formula; symmetry; system; method; remark; calculated E_gap [eV]; experiment
InSe; C2/m; -1.5% isotropic strain within the (100) plane; HSE06+D3; -; 2.04; unstrained InSe (R3m): band gap = 1.22 eV (modulated reflectance at room temperature)
ordered Rb0.5Na0.5MgSb; P4mm; lattice parameters set to RbNaMg2As2 values; B1WC; -; 1.64; -
KSe4TeTl; Cm; +0.8% isotropic strain within the (001) plane; GGA-PBEsol; -; 0.39; -
Ru2TaW3; Cmm2; -; HISS; -; 0.00; -
CaNiSi2; P63/mmc; -; SOGGA; -; 0.00; -
GeS2; Fdd2; ε_[010] = +1.6%, uniaxial; HSE; -; 3.59; unstrained GeS2 (phase not stated): band gap = 3.4 eV
ordered K0.5Rb0.5AlS2; Pm; -; GW (G0W0@HSE06); -; 5.36; -
cubic CaO3Si perovskite; -; +4.5% isotropic strain within the (110) plane; DFT-LDA; -; 2.94; -
BaAlGaSn2; I-4m2; -; optB88-vdW; -; 0.00; -
AlC2PZr4; P-6m2; -; HSE; -; 0.00; -
Ba4CuO6Zn; C2/m; -; AM05; -; 0.36; -
ClN2Sr2; C2/c; -2% isotropic strain within the (001) plane; HISS; -; 0.00; -
In2RhY; Cmcm; +1.6% biaxial strain parallel to (100), zero out-of-plane strain; v2-sregTM; -; 0.00; -
TiGeO4; I-4m2; -3.6% biaxial strain in the (110) plane; GGA-PBEsol; -; 2.41; -
BrNSr2; R3m; -; evGW0@PBEsol; -; 2.80; -
FeCuN; P4/nmm; at 4 GPa; HSE; -; 0.00; -
Ca3Pb2Se6Sn; C2/m; -; rev-vdW-DF2; -; 0.38; -
inverse Heusler Mn2NiGa; F-43m; -; GGA-PBEsol; doubtful; 0.00; -
IrRu2; I4/mmm; -; GGA-PBEsol; -; 0.00; -
CGeSi; P3m1; -; GFN1-xTB (tight binding); -; 0.00; -
ordered In0.5Ga0.5N; P-4m2; at 10 GPa; PBEsol+D3(BJ); -; 0.56; In0.5Ga0.5N (alloy, wurtzite, P63mc): band gap = 1.75 eV (film, 295 K, optical absorption)
CaGe2O5; P-1; -1% isotropic strain within the (100) plane; HISS; -; 6.13; -
Sr2Cu2SSeF2; P4mm; -; HSE; -; 2.69; -
AuF6Rb; R-3m; lattice parameters set to CsAuF6 values; GGA-PBEsol; -; 2.39; -